Relaxed structures from a DFT study of Au on Pb's site in PbZrO3 (Pbam)

They can include metastable forms and reference structures, such as a clean host or a free molecule. Learned potentials proposed many of the starting structures, and made any amorphous part.

A periodic cell (48 O, 16 Pb and 16 Zr atoms), relaxed in DD-RSH-CAM:
80
Lattice="-5.9157 0 8.2202 5.9157 0 8.2202 0 11.8259 0" pbc="T T T"
O -0.009 11.822 1.737
Zr 1.42 4.494 2.036
Zr -1.408 7.339 2.04
O 0.196 2.853 2.125
O 0.003 5.92 2.127
O -0.213 9.002 2.07
O -1.255 1.493 4.11
Pb 1.135 1.85 4.126
O 1.665 4.177 4.113
Pb -1.86 4.367 4.085
Pb 1.87 7.436 4.129
O -1.647 7.672 4.111
Pb -1.142 9.996 4.141
O 1.23 10.325 4.109
O -2.964 5.93 5.822
O 2.967 5.919 5.811
Zr 4.352 1.428 6.144
O 0.197 2.856 6.097
O 0.012 5.929 6.106
O -0.209 8.995 6.119
Zr -4.37 10.399 6.146
O -2.992 0.033 6.244
Zr -1.526 1.412 6.156
O -2.741 3.099 6.22
O 3.182 3.108 6.193
Zr 1.407 4.491 6.194
Zr -1.408 7.34 6.192
O -3.173 8.747 6.188
O 2.731 8.729 6.203
Zr 1.531 10.421 6.154
O 2.971 11.821 6.21
O -0.007 11.824 6.45
Pb -4.821 1.501 8.101
O -1.304 1.749 8.226
O 4.602 1.76 8.215
Pb -1.804 4.082 8.204
Pb 4.12 4.089 8.236
O -4.181 4.466 8.22
O 1.744 4.456 8.224
O -1.736 7.392 8.224
O 4.18 7.38 8.221
Pb 1.808 7.747 8.207
O -4.601 10.088 8.221
O 1.309 10.088 8.221
Pb 4.84 10.317 8.243
Pb -4.108 7.747 8.251
Pb -1.083 10.32 8.293
Pb 1.095 1.494 8.357
O 0.002 0.013 9.92
O 2.929 0.033 10.182
O -2.746 3.095 10.227
O 3.186 3.107 10.236
O -3.178 8.742 10.231
O 2.745 8.748 10.236
O -2.933 11.815 10.222
Zr -1.564 1.444 10.306
Zr 4.393 1.42 10.291
O 0.248 2.805 10.278
Zr 1.421 4.508 10.256
O 0.008 5.923 10.348
Zr -1.418 7.33 10.263
O -0.238 9.034 10.29
Zr -4.376 10.419 10.3
Zr 1.557 10.397 10.305
O -2.953 5.928 10.617
O 2.958 5.918 10.623
O -1.206 1.492 12.333
Pb 1.165 1.827 12.347
O 1.644 4.154 12.33
O -1.637 7.686 12.331
Pb -1.162 10.011 12.337
O 1.216 10.368 12.33
Pb -1.88 4.442 12.378
Pb 1.883 7.396 12.355
O -0.003 5.915 14.3
O 0.245 2.813 14.377
Zr 1.428 4.508 14.409
Zr -1.412 7.346 14.409
O -0.225 9.021 14.358
O 0.005 0.023 14.733

A periodic cell (1 Au, 48 O, 15 Pb and 16 Zr atoms, net moment 1 μB), relaxed in HSE06:
80
Lattice="-5.9157 0 8.2202 5.9157 0 8.2202 0 11.8259 0" pbc="T T T"
O 0.068 2.946 1.849
O -0.282 9.131 1.937
Zr -1.397 7.392 2.066
O 0.087 5.998 2.236
O 0.193 0.232 2.59
Au 1.061 1.881 3.519
O -1.706 1.741 4.126
O 1.661 3.793 4.105
Pb -1.851 4.463 4.131
O -1.651 7.71 4.121
O 1.324 10 4.13
Pb -1.088 10.329 4.119
Pb 1.809 7.456 4.17
O 2.955 5.829 5.745
O -2.936 5.863 5.816
O 0.021 5.878 5.986
O -0.082 11.728 5.987
Zr -1.512 1.442 6.117
O 3.013 11.753 6.122
O -3.003 0.008 6.199
Zr 4.343 1.435 6.179
Zr 1.41 4.39 6.181
Zr -1.396 7.349 6.179
Zr -4.383 10.354 6.186
Zr 1.538 10.394 6.156
O -0.165 8.937 6.343
O -3.135 8.729 6.392
O 2.741 8.686 6.362
O 0.074 2.879 6.517
O -2.832 3.038 6.497
O 3.13 3.055 6.483
Pb -4.704 1.487 8.09
Pb -1.179 10.383 8.118
O 4.759 1.128 8.249
Pb -1.726 4.244 8.175
O -4.194 4.797 8.234
O 1.751 4.762 8.212
O -1.777 7.118 8.244
O 4.139 7.126 8.232
Pb -4.119 7.504 8.199
Pb 1.762 7.507 8.208
Pb 4.692 10.311 8.181
O 1.207 10.509 8.239
O -1.199 1.136 8.264
Pb 1.123 1.56 8.26
Pb 4.098 4.336 8.253
O -4.769 10.623 8.274
O 0.124 2.889 10.017
O -2.799 3.046 9.953
O 3.054 3.007 9.966
O 2.701 8.645 10.132
O -3.21 8.695 10.111
Zr -4.43 4.53 10.234
O -0.237 9.038 10.186
Zr -1.552 1.457 10.302
Zr 4.312 1.452 10.305
Zr 1.399 4.463 10.286
Zr -1.416 7.387 10.29
Zr -4.34 10.382 10.314
Zr 1.543 10.359 10.28
O 3.099 11.671 10.323
O 0.034 5.963 10.444
O -2.807 11.683 10.378
O 0.104 0.055 10.613
O 3.033 5.84 10.631
O -2.926 5.853 10.73
O 1.635 4.086 12.332
Pb 1.847 7.455 12.284
O -1.651 7.74 12.348
Pb -1.114 10.302 12.253
Pb 1.139 1.471 12.418
O -1.327 1.768 12.357
Pb -1.773 4.454 12.393
O 1.363 10.045 12.357
O 0.034 0.019 14.113
O -0.039 5.878 14.236
Zr 1.413 4.457 14.395
Zr -1.418 7.374 14.389
O 0.182 2.815 14.599
O -0.178 8.972 14.597

A periodic cell (1 Au, 48 O, 15 Pb and 16 Zr atoms, charge +3), relaxed in r2SCAN with forces of up to 0.26 eV/Å left:
80
Lattice="-5.9157 0 8.2202 5.9157 0 8.2202 0 11.8259 0" pbc="T T T"
O 0.026 2.966 1.777
O -0.214 9.034 1.753
Zr 1.473 10.141 2.049
Zr -1.518 1.526 2.132
Zr 1.437 4.329 2.111
Zr -1.454 7.386 2.091
O 0.202 6.123 2.569
O 0.153 0.056 2.68
Au 1.504 0.356 4.135
O -1.672 1.846 4.133
O 1.715 4.149 4.133
Pb -1.801 4.454 4.132
Pb 1.569 7.007 4.134
O -1.697 7.77 4.134
O 1.435 9.168 4.133
Pb -1.556 10.477 4.125
O 0.155 0.056 5.593
O 2.818 0.082 5.681
O 0.198 6.119 5.696
O 2.887 6.13 5.665
O -2.844 5.8 5.91
O -2.788 11.677 6.009
Zr -1.52 1.523 6.132
Zr 4.391 1.488 6.162
Zr 1.435 4.331 6.155
Zr -1.457 7.386 6.174
Zr 1.473 10.138 6.219
Zr -4.378 10.36 6.239
O 3.172 3.178 6.372
O -3.135 8.695 6.402
O -2.892 2.966 6.521
O 0.024 2.967 6.487
O -0.204 9.023 6.523
O 2.965 8.878 6.58
O 4.672 1.103 8.231
Pb -4.751 1.48 8.162
Pb -1.724 4.358 8.197
O 1.759 4.824 8.187
O -1.714 6.997 8.234
Pb -4.14 7.324 8.212
Pb 4.583 10.266 8.187
O 1.311 10.721 8.175
O -1.241 1.103 8.257
Pb 1.161 1.48 8.315
Pb 4.194 4.356 8.284
O -4.156 4.824 8.3
O 4.204 6.997 8.255
Pb 1.773 7.325 8.276
Pb -1.337 10.255 8.294
O -4.61 10.72 8.312
O -2.953 8.878 9.909
O 3.025 2.969 9.968
O -0.126 9.035 10.024
O 0.119 2.855 10.053
O -2.743 3.177 10.114
O 2.772 8.689 10.099
Zr 1.534 10.362 10.244
Zr -1.525 1.486 10.321
Zr 1.428 4.43 10.28
Zr -1.371 7.41 10.313
O 0.049 5.938 10.392
O 0.058 0.051 10.544
O 3.134 11.672 10.48
O 3.068 5.806 10.582
O -3.1 0.084 10.807
O -3.028 6.128 10.823
Pb 1.743 7.474 12.337
Pb 1.223 1.513 12.353
O -1.241 1.858 12.352
O 1.632 4.079 12.354
Pb -1.757 4.405 12.353
O -1.321 7.833 12.354
O 1.392 10.004 12.354
Pb -1.107 10.242 12.356
O 0.056 0.051 14.167
O 0.043 5.933 14.318
Zr 1.427 4.431 14.425
Zr -1.37 7.41 14.394
O 0.117 2.856 14.655
O -0.127 9.037 14.679

A periodic cell (1 Au, 48 O, 15 Pb and 16 Zr atoms, charge +1), relaxed in r2SCAN with forces of up to 0.17 eV/Å left:
80
Lattice="-5.9157 0 8.2202 5.9157 0 8.2202 0 11.8259 0" pbc="T T T"
O -0.019 11.78 1.645
Zr -1.384 7.347 2.026
O -0.192 8.999 2.028
O 0.315 2.765 2.092
O 0.011 5.859 2.147
O -1.122 1.324 4.105
Au 0.445 2.591 4.105
O 1.713 4.109 4.109
Pb -1.865 4.585 4.099
Pb 1.811 7.506 4.106
O -1.59 7.665 4.105
Pb -1.153 10.028 4.123
O 1.235 10.305 4.107
O 2.956 5.94 5.728
O -2.972 5.942 5.781
Zr 4.379 1.459 6.139
O 0.323 2.761 6.118
O 0.008 5.859 6.077
Zr -4.376 10.38 6.143
Zr 1.549 10.444 6.149
Zr -1.504 1.384 6.212
O -2.674 3.105 6.185
O 3.305 3.208 6.228
Zr 1.551 4.537 6.238
Zr -1.392 7.349 6.188
O -3.132 8.746 6.181
O 2.756 8.737 6.201
O -0.189 8.991 6.171
O 2.989 0.018 6.258
O -2.988 0.053 6.262
O -0.026 11.767 6.551
Pb -4.714 1.433 8.091
O -1.244 1.788 8.212
O 4.66 1.798 8.218
Pb -1.682 4.146 8.158
O -4.14 4.539 8.194
O 1.794 4.513 8.237
O -1.738 7.316 8.228
O 4.179 7.302 8.205
Pb -4.138 7.731 8.243
Pb 1.776 7.727 8.199
O -4.556 10.085 8.211
O 1.351 10.075 8.222
Pb -1.129 10.314 8.232
Pb 4.792 10.313 8.224
Pb 1.195 1.428 8.35
Pb 4.244 4.163 8.278
O 0.016 0.012 9.915
O -2.913 0.006 10.183
O 2.936 0.046 10.158
Zr 4.411 1.39 10.221
O -2.642 3.183 10.168
Zr -4.349 4.537 10.202
O -3.163 8.743 10.231
O 2.777 8.737 10.246
Zr -1.539 1.471 10.301
O 0.3 2.77 10.258
O 3.248 3.107 10.26
Zr 1.443 4.479 10.272
Zr -1.407 7.36 10.27
O -0.196 9.024 10.279
Zr -4.366 10.448 10.289
Zr 1.543 10.382 10.288
O -0.014 5.885 10.4
O -2.955 5.947 10.691
O 2.953 5.935 10.65
O -1.167 1.524 12.329
Pb 1.249 1.759 12.338
O 1.627 4.128 12.325
Pb 1.833 7.45 12.315
O -1.621 7.749 12.325
Pb -1.185 10.092 12.311
O 1.219 10.383 12.324
Pb -1.662 4.433 12.394
O -0.058 5.848 14.224
O 0.306 2.768 14.389
Zr 1.444 4.485 14.382
Zr -1.41 7.374 14.384
O -0.181 9.009 14.376
O 0.013 0.014 14.737

A periodic cell (1 Au, 48 O, 15 Pb and 16 Zr atoms, atomic moments summing to 0.9 μB), relaxed in r2SCAN:
80
Lattice="-5.9157 0 8.2202 5.9157 0 8.2202 0 11.8259 0" pbc="T T T"
O 0.052 2.958 1.822
O -0.298 9.147 1.928
Zr -1.408 7.396 2.065
O 0.103 6.01 2.256
O 0.194 0.224 2.602
Au 1.072 1.864 3.542
O -1.722 1.773 4.12
O 1.677 3.783 4.112
Pb -1.803 4.473 4.144
O -1.648 7.74 4.122
O 1.321 9.971 4.125
Pb -1.133 10.333 4.104
Pb 1.77 7.433 4.157
O 2.958 5.834 5.731
O -2.937 5.864 5.797
O 0.019 5.874 5.968
O -0.082 11.735 5.954
Zr -1.497 1.45 6.12
Zr 1.527 10.39 6.149
O 3.027 11.743 6.109
O -3.011 0.022 6.19
Zr 4.355 1.443 6.177
Zr 1.433 4.391 6.184
Zr -1.407 7.357 6.18
Zr -4.393 10.348 6.189
O -3.13 8.727 6.404
O 2.743 8.686 6.38
O -0.153 8.934 6.371
O 0.075 2.885 6.533
O -2.828 3.047 6.513
O 3.134 3.061 6.511
Pb -4.66 1.474 8.112
Pb -1.217 10.394 8.131
O 4.766 1.091 8.249
Pb -1.68 4.277 8.18
O -4.191 4.839 8.234
O 1.758 4.809 8.214
O -1.788 7.076 8.244
O 4.135 7.079 8.234
Pb -4.167 7.471 8.196
Pb 1.717 7.477 8.202
Pb 4.64 10.341 8.176
O 1.198 10.559 8.237
O -1.2 1.106 8.261
Pb 1.16 1.534 8.268
Pb 4.146 4.366 8.265
O -4.778 10.656 8.273
O -2.812 3.044 9.928
O 3.032 2.988 9.935
O 0.104 2.905 9.988
O 2.687 8.627 10.118
O -3.226 8.674 10.098
Zr -4.417 4.517 10.239
O -0.251 9.056 10.159
Zr -1.547 1.462 10.305
Zr 4.321 1.456 10.299
Zr 1.413 4.457 10.288
Zr -1.429 7.391 10.289
Zr -4.353 10.372 10.31
Zr 1.529 10.352 10.278
O 3.121 11.647 10.335
O -2.79 11.662 10.387
O 0.049 5.977 10.461
O 0.118 0.078 10.627
O 3.05 5.825 10.645
O -2.913 5.847 10.747
O 1.63 4.056 12.333
Pb 1.814 7.437 12.289
O -1.648 7.77 12.346
Pb -1.152 10.323 12.271
Pb 1.187 1.456 12.422
O -1.327 1.807 12.356
Pb -1.715 4.463 12.392
O 1.366 10.016 12.355
O 0.027 0.011 14.082
O -0.042 5.872 14.222
Zr 1.426 4.447 14.396
Zr -1.433 7.378 14.387
O 0.183 2.81 14.622
O -0.174 8.971 14.61
